Calculated properties

At the DFT-HSE06 level, Cr6WSi in Pm-3 shows a volume of 11.9 A^3/atom.
Experimentally, unstrained Ag3In (Pm-3m) has a volume of 17.79 Å³/atom (diffraction). At the DFT-PBEsol level, Ag3In in I4/mmm (+0.8% uniaxial strain along [001]) shows a volume of 17.7 A^3/atom.
Experimentally, GdNaS2 (R-3m) has a volume of 23.16 Å³/atom (293 K, diffraction). At the MACE-MPA-0 (machine-learned potential) level, GdNaS2 in R-3m shows a volume of 23.6 A^3/atom.
According to DFT-HSE06, YCoZn4 in F-43m (at 2.5 GPa) has a volume of 15.1 A^3/atom.
According to DFT-r2SCAN, Pb4CdTe5 in I4/mmm (-2% biaxial strain in the (001) plane) has a volume of 32.4 A^3/atom.
According to DFT-PBEsol, BaHgBi in P6_3/mmc has a volume of 33.6 A^3/atom.
At the r2SCAN-L level, ZnVPO6 in Cm shows a volume of 11.6 A^3/atom.
According to PET-OMat-S (machine-learned potential), Li2HPSe4 in P1 has a volume of 22.5 A^3/atom.
At the DFT-r2SCAN level, Mn5Fe in Cmmm (remark: doubtful: two programs disagree under PBEsol) shows a volume of 14.9 A^3/atom.
When unstrained WO3 (P21/c) is measured, the volume is 13.24 Å³/atom (diffraction). At the DFT-PBEsol level, WO3 in P-42_1m (-0.8% uniaxial strain along [001]) shows a volume of 13.9 A^3/atom.
At the DFT-PBEsol level, Sr5LaN4 in C2/m (+1% biaxial strain in the (100) plane) shows a volume of 23.7 A^3/atom.
At the DFT-r2SCAN level, Mn5Ge2 in C2/c shows a volume of 14.8 A^3/atom.
At the DFT-PBEsol level, CoNiAlSi2 in Pm shows a volume of 12.3 A^3/atom.
According to GAM, Ag12Al5Ga in P-62m has a volume of 17.3 A^3/atom.
According to DFT-PBEsol, Ga4In3P5As2 in R3m (-3% biaxial strain in the (0001) plane) has a volume of 22.1 A^3/atom.
According to DFT-PBEsol, MgCdZn2O4 in R3m (-1% uniaxial strain along [0001]) has a volume of 12.7 A^3/atom.
At the r2SCAN+D3(BJ) level, W3ZrS6Te2 in Imm2 (+2% uniaxial strain along [001]) shows a volume of 21.2 A^3/atom.
Measurements on Cl (Cmce) find a volume of 28.86 Å³/atom (113 K, diffraction). According to rVV10, Cl in C2/m has a volume of 26.9 A^3/atom.
According to DFT-r2SCAN, NbAg3 in P4/nmm has a volume of 17.4 A^3/atom.
At the DFT-HSE06 level, TiFePd2 in I4/mmm shows a volume of 14.6 A^3/atom.
According to DFT-PBEsol, Cs2NaZnF6 in Fm-3m (-1% biaxial strain in the (111) plane) has a volume of 16.2 A^3/atom.
Experiment gives unstrained C6H11NO2 (P-1) a volume of 8.07 Å³/atom (293 K, diffraction). According to PET-MAD-S 1.6+D3(BJ) (machine-learned potential), C6H11NO2 in P-1 (+1% uniaxial strain along [010]) has a volume of 7.7 A^3/atom.
At the DFT-PBEsol level, BaPdO3 in P63mc shows a volume of 14.8 A^3/atom.
At the PET-MAD-S 1.6 (machine-learned potential) level, InGa4AlP6 in Pmm2 (+1% uniaxial strain along [001]) shows a volume of 21.2 A^3/atom.